DFT results

r2SCAN+D3(BJ) gives PdPtSn2S8 (space group P-1) (+1.2% biaxial strain in the (100) plane) a mean atomic volume of 21.0 Å³/atom. DFT (PBEsol) gives BaAuIn₃ (space group No. 107) (+2% (110) biaxial strain) a mean atomic volume of 27.6 Å³/atom. As measured, unstrained Al2O3 (C2/m) has a volume of 9.37 Å³/atom (diffraction). DFT (PBEsol) gives theta-alumina (uniaxial strain ε = +1.6% along [100]) a mean atomic volume of 9.5 Å³/atom. OFR2 predicts that AgCu₂Cl₄ (space group No. 82) has a mean atomic volume of 22.1 Å³/atom. DFT (PBEsol) gives Ga₂AlPSb₂ (space group No. 156) (uniaxial strain ε = -0.75% along [1-100]) a mean atomic volume of 25.8 Å³/atom. PET-OMat-S (machine-learned potential) gives NaCaSeCl (space group No. 160) a mean atomic volume of 26.2 Å³/atom. PET-OMat-S (machine-learned potential) predicts that GaB₄P₄Sb (space group No. 82) has a mean atomic volume of 14.5 Å³/atom. r2SCAN+SOC gives RbGeSbI₆ (space group No. 149) a mean atomic volume of 47.1 Å³/atom. MACE-MPA-0 (machine-learned potential) predicts that Zr8Pt2AgAu (space group I4/mmm) (-0.8% biaxial strain in the (100) plane) has a mean atomic volume of 20.3 Å³/atom. rev-vdW-DF2 predicts that ScZr3 (space group Pmm2) has a mean atomic volume of 23.0 Å³/atom. Stillinger-Weber (force field) gives Cd₃Zn₃S₅Se (space group No. 156) a mean atomic volume of 22.7 Å³/atom. PET-OMat-S+D3(BJ) (machine-learned potential) gives LiRbKSb (space group No. 216) a mean atomic volume of 35.6 Å³/atom.